formula & symmetry & case & theory & remark & result & measured \\
\hline
In2Ga3As5 & R3m & (11-20) surface, 6.2 Å film & PBE & - & electron affinity 4.64 eV & - \\
rock-salt ZrN & Fm-3m & - & AM05 & - & calculated band gap 0.00 eV & band gap = 0 eV (a metal, no gap) \\
CsRbGe$_{2}$Cl$_{6}$ & Pm, monoclinic & - & PET-OMat-S (machine-learned potential) & - & volume 36.1 Å³ per atom & - \\
SnSeTe & P3m1 & sheet, 2 layers & LDA & doubtful & work function 5.22 eV & - \\
magnesium zinc oxide MgZn$_{2}$O$_{3}$ & P3m1, trigonal & (11$\bar{2}$0) surface, 6.4-Å-thick slab & rigid-ion Morse (force field) & - & surface energy 1.28 J/m² & - \\
beta-LiAl & Fd-3m & - & PBE & doubtful & density of states within about 0.4 eV of the Fermi level 0.167 states/eV per atom & - \\
lithium tantalum niobium oxide Li$_{2}$TaNbO$_{6}$ & C2, monoclinic & - & PBEsol & - & mean electron mass 1.65 electron masses & - \\
scheelite-type LuVO4 & I41/a & neutral O vacancy, 24-atom cell & PBE & - & net spin moment of the cell 1.998 μB & - \\
lutetium oxide Lu$_{2}$O$_{3}$ & P$\bar{3}$m1, trigonal & - & PBE+D3 & doubtful: it includes the strain energy of another functional's geometry & energy of formation -3.45 eV per atom & Lu2O3 (cubic, Ia-3): formation enthalpy = -1878.2 kJ/mol (298 K) \\
fcc Ti(110) surface & - & 5.7-Å-thick slab & r2SCAN & - & density of states within about 0.2 eV of the Fermi level 1.393 states/eV per atom & - \\
hafnium tin selenide Hf$_{3}$SnSe$_{8}$ & - & free-standing 2D crystal & PBEsol & - & work function 5.65 eV & - \\
scandium indium nitride Sc$_{5}$InN$_{6}$ & P$\bar{3}$m1, trigonal & C$_{N}$ (site 3 of 3), 1/18 substitution & PBEsol & doubtful & net spin moment of the cell 0.116 μB; largest spin moment on one atom 0.021 μB & - \\
L11 CuNi(11$\bar{2}$0) surface & - & 7.4-Å-thick slab & LDA & - & work function 4.85 eV & - \\
Ga-Al compound GaAl$_{4}$ & - & thin (001)-oriented layer, around 12 Å thick, {311} surface in the parent cubic setting, substitutional Tl on the outermost Al sites & PBEsol & - & density of states within about 0.2 eV of the Fermi level 0.367 states/eV per atom & - \\
C49 TiSi$_{2}$ & Cmcm, orthorhombic & v$_{Si}$ (q = 0) (8-fold site), supercell of 30 atoms, under silicon-rich conditions & PBEsol & - & defect formation energy 1.53 eV & - \\
magnesium zinc oxide MgZnO$_{2}$ & P3m1, trigonal & (11$\bar{2}$0) surface, 8.2-Å-thick slab & HSE06@PBE & - & ionization potential 7.21 eV & - \\
In$_{2}$Ga$_{4}$Se$_{3}$S$_{3}$ & Cm, monoclinic & - & PET-OMAD-S+D3(BJ) (machine-learned potential) & without LO-TO splitting & top optical phonon 332 cm⁻¹ & - \\
Co3O4 & Fd-3m & neutral O vacancy, 28-atom cell, O-rich & PBEsol & not the ground state & defect formation energy 3.59 eV & - \\
nickel palladium germanide NiPdGe$_{2}$ & Pmn2$_{1}$, orthorhombic & (100) surface, 5.3-Å-thick slab & optB86b-vdW & doubtful: it includes the strain energy of another functional's geometry & surface energy 1.45 J/m² & - \\
tantalum tungsten molybdenum nitride TaW$_{2}$Mo$_{2}$N$_{5}$ & P$\bar{6}$m2, hexagonal & C$_{N}$ (next to 6 W), C doping level: 20% & PBE & - & density of states within about 0.4 eV of the Fermi level 0.437 states/eV per atom & - \\
gallium aluminum oxide GaAlO$_{3}$ & R3c, rhombohedral & (11$\bar{2}$0) surface, 7.3-Å-thick slab & PBE+D3(BJ) & - & electron affinity 4.57 eV & - \\
magnesium zinc oxide Mg$_{2}$Zn$_{3}$O$_{5}$ & Imm2, orthorhombic & O$_{i}$ (q = 0), simulation box of 30 atoms & PBEsol & - & largest shift of a host atom 0.736 Å & - \\
TiSnS4 & Imma & - & optB86b-vdW & - & calculated band gap 0.00 eV & - \\
SiGeCO$_{2}$ & C222$_{1}$, orthorhombic & - & LDA & - & mean electron mass 0.55 electron masses & - \\